Calculated properties

Q: What does r2SCAN give for ScK5O2F4 (P-3m1)?
A: The calculated energy gap is 4.32 eV.

Q: What does r2SCAN give for Mg2Ag intermetallic (I4/mcm)?
A: The net magnetization is 0.00 μB/atom.

Task: estimate the r2SCAN+U result for the cesium iron fluoride CsFe2F7 (P4/mmm).
Answer: ρ 3.96 g cm⁻³ and energy relative to the most stable decomposition products 5 meV per atom

Task: estimate the r2SCAN result for LaCm3O6 (P3m1).
Answer: formation energy per atom -3.54 eV atom⁻¹

Q: What does HSEsol give for the rubidium lithium silver chloride Rb2LiAgCl6 (I4/mmm)?
A: The calculated min. direct gap is 1.69 eV, the ρ is 3.19 g cm⁻³ and the energy relative to the most stable decomposition products is 54 meV per atom.

Q: What does PBE give for the lithium zinc boride Li7ZnB2 (P-6)?
A: The formation energy per atom is -0.06 eV atom⁻¹.

Q: What does r2SCAN give for KNa2Pb intermetallic (Fm-3m)?
A: The ρ is 3.74 g cm⁻³ and the cohesive energy of the solid is 1.64 eV atom⁻¹.

Task: estimate the r2SCAN result for RbB6 (rubidium hexaboride) (Pm-3m).
Answer: mean atomic volume 11.1 Å^3/atom

Q: What does r2SCAN+U, with Eu²⁺ and U = 5 eV give for Eu3PI3 (Cc)?
A: The energy position of the first unoccupied 4f state from r²SCAN+U is 9.2 eV and the energy position of the topmost occupied 4f state from r²SCAN+U is -1.2 eV.

Q: What does LDA give for the cesium iron arsenide CsFe2As2 (I4/mmm)?
A: The ρ is 6.51 g cm⁻³ and the density of states at the Fermi energy is 0.85 per eV per atom.

Task: estimate the r2SCAN result for PtSnO4 (I41md).
Answer: mean atomic volume 11.5 Å^3/atom

Task: estimate the r2SCAN result for the strontium thallium phosphide SrTlP (P63/mmc).
Answer: formation energy per atom -0.48 eV atom⁻¹

Task: estimate the PBE result for TbAuCd intermetallic (P-62m).
Answer: mean atomic volume 23.1 Å^3/atom

Q: What does r2SCAN give for WOsIr intermetallic (Pnma)?
A: The mean atomic volume is 14.6 Å^3/atom.

Q: What does HSE06 give for Al2BaSe2S2 (Fddd)?
A: The mean atomic volume is 27.2 Å^3/atom.

Task: estimate the r2SCAN+rVV10 result for Rb2Pb2O3 (I213).
Answer: mean atomic volume 23.2 Å^3/atom

Q: What does r2SCAN give for the palladium thallium antimonide Pd5TlSb (P4/mmm)?
A: The net magnetization is 0.00 μB/atom.

Q: What does a Pourbaix diagram (r2SCAN+rVV10, with tabulated energies of ions and oxides) give for the sodium bismuth selenide NaBiSe2 (R-3m)?
A: The maximum fraction of atoms other than O and H dissolved or released as gas at pH 7 between −0.7 and 0.7 V is 75 %, the volume of O-bearing solid corrosion products normalised to the parent volume where the parent is least stable in the −0.7 to 0.7 V window at pH 7 is 0.0 and the max. ΔG_pbx (pH 7, −0.7 to 0.7 V) is 0.64 eV atom⁻¹.

Q: What does r2SCAN give for W2EuSi2N (P4/mmm)?
A: The shear modulus is 108 GPa and the modulus of elasticity in tension is 270 GPa.

Q: What does r2SCAN+U give for the vanadium molybdenum oxide VMoO3 (R-3)?
A: The formation energy per atom is -2.22 eV atom⁻¹.

Q: What does PBE give for alpha-pentatantalum trisilicide?
A: The net magnetization is 0.00 μB/atom.

Task: estimate the r2SCAN result for UO2 (uranium dioxide) (Immm).
Answer: mean atomic volume 13.6 Å^3/atom
Measurements on UO2 (Fm-3m) find a volume of 13.63 Å³/atom (diffraction).

Q: What does HSEsol give for the radium calcium iodide RaCaI4 (P2/c)?
A: The calculated energy gap is 4.63 eV.

Q: What does PBE give for spinel MnFe2O4 (Fd-3m)?
A: The ρ is 5.08 g cm⁻³, the energy relative to the most stable decomposition products is 43 meV per atom, the cohesive energy of the solid is 5.08 eV atom⁻¹ and the density of states at the Fermi energy is 0.23 per eV per atom.
Experiment gives it a density of 4.99 g/cm³ (polycrystal, X-ray density).